DFT results

At the DFT (PBE) level, Hf2FeNi3 [P6_3/mmc, #194] shows a ΔEf of -0.4 eV per atom.

At the PET-OMat-S (machine-learned potential) level, Ge2Ga2Te5 [Cm, #8] (remark: without LO-TO splitting) shows an ω_max(Γ) of 185 cm⁻¹.

At the HSE06 hybrid DFT level, SrAl2B2S7 [R32, #155] shows a calculated VBM–CBM gap of 3.5 eV.

At the DFT (PBEsol) level, GeTi3O8 [P312, #149] (uniaxial [0001] strain of -4.5%) shows a mean lateral strain ε_lat of 1.576 %.

According to HSEsol, Zr2TiO6 [I4/mmm, #139] has a calculated lowest direct bandgap of 3.026 eV.

According to DFT (PBE), LaNi9In2 [P4/mbm] has a ΔEf of -0.2 eV per atom.

In experiments on unstrained WO3 (P21/c), the volume is 13.22 Å³/atom (diffraction). According to DFT-LDA, ReO3-type WO3 (-2% isotropic strain within the (110) plane) has an atomic volume of 13 A^3/atom.

According to DFT (PBE), rutile HfO2 has a reciprocal of the direction-averaged inverse hole effective mass of 2.005 m₀.

At the DFT-LDA level, Hf2V [P-3m1] (on the lattice of Hf2Ta) shows a calculated VBM–CBM gap of 0.0 eV.

At the MACE-MPA-0 (machine-learned potential) level, Pb3Zr2TiO9 [Amm2] (-1.5% biaxial strain in the (100) plane) shows an atomic volume of 14 A^3/atom.

According to HSE06@PBE, Ga7AlN8 [P3m1, #156] (-1% isotropic strain within the (0001) plane) has a calculated lowest direct bandgap of 3.445 eV.

According to SevenNet-0 (machine-learned potential), SnMgSi2O6 [C2/c] has a ΔEf of -2.5 eV per atom.

At the DFT-LDA level, cubic perovskite SrNbO3 (+1% biaxial (001) strain at constant perpendicular cell length) shows a calculated VBM–CBM gap of 0.0 eV.

At the PW91 level, TaNb2CN2 [P-6m2] (+3% biaxial strain in the (0001) plane) shows a N(E) within ~0.2 eV of EF of 0.428 states/eV per atom.

At the MACE-MPA-0 (machine-learned potential) level, Zn2C [Fm-3m, #225] shows an atomic volume of 12 A^3/atom.

At the DFT (PBE) level, Sr2HfTiO6 [I4/m, #87] (uniaxial [110] strain of +2%) shows a lattice parameter c of 8.079 Å, a calculated density of 6.256 g/cm3, an avg. NN distance rNN of 2.127 Å, a shortest Hf–neighbor distance in the first coordination shell of 2.070 Å, a longest Hf–neighbour distance in the first coordination sphere of 2.105 Å and a mean lateral strain ε_lat of -0.410 %.

According to SevenNet-0 (machine-learned potential), RePtSb [F-43m, #216] has a min. optical phonon freq. at Γ (imag. as negative) of 63.36 cm⁻¹.

In the lab, unstrained MoN (Bh (WC type), P-6m2) shows a = 2.86, c = 2.8 Å. In the lab, unstrained MoN (phase not stated) shows a density of 9180 kg/m³. According to r2SCAN meta-GGA, WC-type MoN [P-6m2, #187] (+1.6% isotropic strain within the (0001) plane) has a unit cell dimension a of 2.907 Å, a lattice parameter c of 2.813 Å, a calculated density of 8.866 g/cm3, an avg. NN distance rNN of 2.190 Å, a shortest N–neighbor distance in the first coordination shell of 2.190 Å and a longest N–neighbour distance in the first coordination sphere of 2.190 Å.

According to DFT (PBEsol), Cu3Au-type PtCu3 has a N(E) within ~0.2 eV of EF of 0.436 states/eV per atom, an average Fermi velocity of 5.996 10⁵ m/s, a G_VRH of 64.70 GPa, a VRH Young's modulus of 175.1 GPa, an elastic modulus C11 of 245.2 GPa and an elastic modulus C12 of 175.2 GPa.

According to DFT (PBEsol), Sr2BN2Br [R-3m] has a min. optical phonon freq. at Γ (imag. as negative) of 52.64 cm⁻¹, a relative permittivity εr (electronic contribution, averaged over directions) of 3.687, an isotropically averaged refractive index n(λ → ∞) of 1.920 and an optical birefringence (extraordinary minus ordinary) of 0.088.

According to PET-OMAD-S+D3(BJ) (machine-learned potential), InB4N3As2 [Cm, #8] has an atomic volume of 13 A^3/atom.

At the DFT (PBEsol) level, Co4HfNbSi4 [Cmmm, #65] shows a N(E) within ~0.2 eV of EF of 0.503 states/eV per atom.

According to PET-OMAD-S (machine-learned potential), Ni4SiGe3 [Pm] (-1% biaxial strain in the (001) plane) has an elastic strain energy of 1.768 meV/atom and an average in-plane normal stress (+ tensile, − compressive) of -2.262 GPa.

At the PBE+D3(BJ) level, WSTe [P6_3mc, #186] shows a G_VRH of 49.08 GPa, a VRH Young's modulus of 116.0 GPa, an elastic modulus C11 of 197.0 GPa, an elastic modulus C12 of 33.51 GPa and an elastic modulus C13 of 15.04 GPa.

According to BLYP, Ta2NbC3 [Ima2, #46] (same cell size and shape as Ta2NbN3) has a N(E) within ~0.4 eV of EF of 0.559 states/eV per atom.

According to DFT (PBEsol), normal spinel Mg2SnO4 [Fd-3m, #227] (under 5 GPa) (remark: without LO-TO splitting) has an ω_max(Γ) of 729 cm⁻¹.

At the SevenNet-0 (machine-learned potential) level, KLiSO [P3m1, #156] shows a ΔEf of -1.0 eV per atom.

At the DFT (PBE) level, TiNbCo4 [F-43m, #216] (+0.75% isotropic strain within the (001) plane) shows an atomic volume of 13 A^3/atom.

At the DFT (PBE) level, B2 HfPt shows a N(E) within ~0.2 eV of EF of 0.807 states/eV per atom, an average Fermi velocity of 6.079 10⁵ m/s, a G_VRH of 33.41 GPa, a VRH Young's modulus of 94.57 GPa, an elastic modulus C11 of 210.2 GPa and an elastic modulus C12 of 173.5 GPa.

At the PET-OMat-S (machine-learned potential) level, Hf3Sn3N8 [R-3m, #166] (remark: without LO-TO splitting) shows an ω_max(Γ) of 772 cm⁻¹.

In the lab, unstrained BeSe (zincblende, F-43m) shows a smallest direct gap of 5.5 eV (direct gap at zone centre). At the GW (G0W0 from LDA) level, zinc-blende BeSe [F-43m] (-2.4% uniaxial strain along [111]) shows a calculated lowest direct bandgap of 5.444 eV.

According to AM05, a sheet of WMo2Re2S10 has an IP of 4.6 eV.